Simulation summary

Al4N3P (P3m1), Te substituting for P, 1 in 4 by TPSS => density of states within about 0.4 eV of the Fermi level 0.101 states/eV per atom
TiZrCSe (P-6m2), neutral vacancy on the selenium sublattice (VSe) (next to 6 Zr), cell size N_atoms = 32 by r²SCAN => density of states within about 0.4 eV of the Fermi level 0.339 states/eV per atom
Hf4ZnGeC2 (P-6m2), Ti substituting for Hf (site 2 of 2), 1 in 16 by r²SCAN => density of states within about 0.4 eV of the Fermi level 0.391 states/eV per atom
Ga3La (P63/mmc), neutral lanthanum-on-gallium antisite (LaGa), cell size N_atoms = 24 by HSEsol => density of states within about 0.4 eV of the Fermi level 0.319 states/eV per atom
Mo3V4 (R-3m) by GGA-PBEsol => density of states within about 0.4 eV of the Fermi level 0.930 states/eV per atom
Co3Ir3WTa (Amm2), substitutional ruthenium impurity at the iridium site (RuIr) (site 1 of 2), 1 in every 12 substituted by GGA-PBEsol => density of states within about 0.4 eV of the Fermi level 0.729 states/eV per atom
Al5Ru6Ti (C2/m), substitutional cadmium impurity at the aluminum site (CdAl) (site 1 of 3), 1 in every 15 substituted by vdW-DF2 => density of states within about 0.4 eV of the Fermi level 0.777 states/eV per atom
Nb2FeS6, substitutional phosphorus impurity at the sulfur site (PS) (site 1 of 3) in a sheet, 1 in every 18 substituted by r²SCAN (remark: doubtful: the cell's symmetry or starting geometry may have kept it from a lower structure) => density of states within about 0.4 eV of the Fermi level 0.243 states/eV per atom, spin polarisation near the Fermi level -33.44 %, net spin moment of the cell 6.896 μB, largest spin moment on one atom 2.649 μB
Sn3AgRh4La2 (C222), substitutional lead impurity at the tin site (PbSn) (8-fold site), 1 in every 9 substituted by GGA-PBEsol => density of states within about 0.4 eV of the Fermi level 0.573 states/eV per atom
Ga2In4P3Sb3 (P1), neutral vacancy on the indium sublattice (VIn) (site 4 of 4), cell size N_atoms = 36 by r²SCAN => density of states within about 0.4 eV of the Fermi level 0.223 states/eV per atom
EuIrAl4Si2 (P4/mmm), La substituting for Eu, 1 in 4 by r²SCAN => density of states within about 0.4 eV of the Fermi level 0.397 states/eV per atom, spin polarisation near the Fermi level 38.51 %, net spin moment of the cell 20.45 μB, largest spin moment on one atom 6.828 μB
GaRh3La2Si4 (P-4m2), neutral vacancy on the silicon sublattice (VSi) (site 2 of 3), cell size N_atoms = 30 by r²SCAN => density of states within about 0.4 eV of the Fermi level 0.531 states/eV per atom
CoMoVTi (F-43m), neutral vacancy on the titanium sublattice (v_Ti), cell size N_atoms = 32 by GGA-PBEsol => density of states within about 0.4 eV of the Fermi level 0.826 states/eV per atom
TaW2Mo4 (I4mm), neutral Ta-on-W antisite (8-fold site), 35-atom cell by rev-vdW-DF2 => density of states within about 0.4 eV of the Fermi level 0.471 states/eV per atom
MnFe2Si (Fm-3m) by PBEsol+SOC => density of states within about 0.4 eV of the Fermi level 0.822 states/eV per atom, largest spin moment on one atom 2.427 μB, largest orbital moment on one atom, in size 0.014 μB
NbTe5 (Cmcm) by r2SCAN+SOC => density of states within about 0.4 eV of the Fermi level 0.457 states/eV per atom
Ni3Ti-type Pd3Ti, substitutional cobalt impurity at the palladium site (CoPd) (site 1 of 2), 1 in every 36 substituted by HSE => density of states within about 0.4 eV of the Fermi level 0.189 states/eV per atom
Zn6ZrY (P-6m2) by r2SCAN-L => density of states within about 0.4 eV of the Fermi level 0.447 states/eV per atom
TiS (P63/mmc), Ta substituting for Ti, 1 in 18 by GGA-PBEsol => density of states within about 0.4 eV of the Fermi level 0.546 states/eV per atom
V2NbHfC4 (R3m), substitutional boron impurity at the carbon site (B_C) (site 8 of 8), dopant: B, 12.5% by GGA-PBEsol => density of states within about 0.4 eV of the Fermi level 0.412 states/eV per atom
V3WMn4 (Pmmm), Fe substituting for Mn (next to 6 Mn, 6 V and 2 W), 1 in 16 by r²SCAN (remark: doubtful) => density of states within about 0.4 eV of the Fermi level 0.614 states/eV per atom, spin polarisation near the Fermi level 29.53 %, net spin moment of the cell 8.472 μB, largest spin moment on one atom 2.847 μB
In2Zr9Sc (P4/mmm), substitutional tin impurity at the indium site (SnIn), 1 in every 4 substituted by r²SCAN => density of states within about 0.4 eV of the Fermi level 1.076 states/eV per atom
L21 AlFeCo2 by GGA-PBEsol => density of states within about 0.4 eV of the Fermi level 0.452 states/eV per atom, spin polarisation near the Fermi level -4.19 %, largest spin moment on one atom 2.735 μB; vs measured: CoFe0.5Al0.5 (Pm-3m): ordered moment = 2.68 μB (film, 10 nm, for Fe, 300 K, XMCD sum rules)
SbAs3P12 (R3m) by HSE06+D3(BJ) => density of states within about 0.4 eV of the Fermi level 0.133 states/eV per atom
PdGeSe4 (P-1) by HISS => density of states within about 0.4 eV of the Fermi level 0.118 states/eV per atom
MoWTi2Se8 (Imm2), substitutional arsenic impurity at the selenium site (AsSe) (site 3 of 4), 1 in every 16 substituted by rVV10 => density of states within about 0.4 eV of the Fermi level 0.365 states/eV per atom
YAlSi (I41md) by vdW-DF3-opt2 => density of states within about 0.4 eV of the Fermi level 0.224 states/eV per atom
Al6Pd5 (C2/m), neutral vacancy on the palladium sublattice (VPd) (site 1 of 3), cell size N_atoms = 33 by HISS => density of states within about 0.4 eV of the Fermi level 0.231 states/eV per atom
Sc3Ru2Pt (P-3m1) by GGA-PBEsol => density of states within about 0.4 eV of the Fermi level 0.414 states/eV per atom
Ta3Mg5N8 (R-3m), neutral magnesium-on-tantalum antisite (MgTa), cell size N_atoms = 32 by BEEF-vdW => density of states within about 0.4 eV of the Fermi level 0.192 states/eV per atom
auricupride (Cu3Au), substitutional silicon impurity at the copper site (SiCu), 1 in every 24 substituted by r²SCAN => density of states within about 0.4 eV of the Fermi level 0.284 states/eV per atom
fcc Ir (Fm-3m) by HSE => density of states within about 0.4 eV of the Fermi level 0.706 states/eV per atom